Simulation summary

According to HSE06, cubic Ag3AuTe2 in I4_132, no. 214 has a calculated E_gap of 0.5 eV. In experiments on it, the band gap is 0.58 eV (cubic petzite, powder, 300 K, UV-Vis-NIR diffuse reflectance).

According to r²SCAN, the triclinic TlCaPb2SnV3O12(001) surface in P-1, no. 2 has an ionisation energy of 6.2 eV.

According to r2SCAN+U, AlTi3O8 in P2/m has a mean atomic volume of 10 Å³ per atom.

According to r2SCAN+rVV10, hexagonal CuNbSe2 in P6_3mc, no. 186 has a mass density of 6.97 g/cm^3, an energy relative to the most stable decomposition products of 146 meV/atom and a cohesive energy per atom of 4.68 eV/atom.

According to r2SCAN+rVV10, orthorhombic W8Mo5Te26 in Ama2, no. 40 has an E_f of -0.2 eV/atom.

According to r2SCAN0, monoclinic Lu2ScAlO6 in P2_1/c, no. 14 has a mean atomic volume of 11 Å³ per atom.

At the HSE06 level, monoclinic Te6S3O20 in Pm, no. 6 shows a calculated E_gap of 4.4 eV.

At the r²SCAN level, LuO in Fm-3m shows a bulk elastic modulus of 158 GPa.

At the r²SCAN level, monoclinic Zr4GeTa2O14 in C2/c, no. 15 shows an average surface energy of the equilibrium crystal shape of 0.56 J/m², a Wulff area fraction of the main facet family of 67 %, a particle flatness (Wulff model) of 3.9, a particle elongation (Gibbs–Wulff construction) of 1.1, a Wadell sphericity of the Wulff polyhedron of 0.66 and a ΔE_f (5 nm particle) of -3.192 eV/atom.

At the r²SCAN level, orthorhombic BaSrCa5Bi2SiO6 in Cmcm, no. 63 shows a net spin moment of 0.0 Bohr magnetons per atom.

According to r²SCAN, tetragonal BeGeN2 in I-42d, no. 122 has an E_f of -0.8 eV/atom.

According to r2SCAN+rVV10, tetragonal Zr2As in P4/nmm, no. 129 has a mass density of 6.65 g/cm^3, a cohesive energy per atom of 5.79 eV/atom and a DOS(E_F) of 0.853 per eV per atom.

According to r2SCAN+rVV10, hexagonal In3Mo2Te4Se3 in P-6, no. 174 has an E_f of -0.5 eV/atom.

At the r²SCAN level, cubic Bi4S3F6 in I-43d, no. 220 shows a mass density of 6.45 g/cm^3, an energy relative to the most stable decomposition products of 267 meV/atom and a cohesive energy per atom of 3.27 eV/atom.

According to r²SCAN, the tetragonal VCu(100) surface in P4/nmm, no. 129 has a surface energy per unit area of 2.1 J/m².

At the r2SCAN+rVV10 level, the monoclinic KSbO2(010) surface in C2/c, no. 15 shows a surface energy per unit area of 0.3 J/m².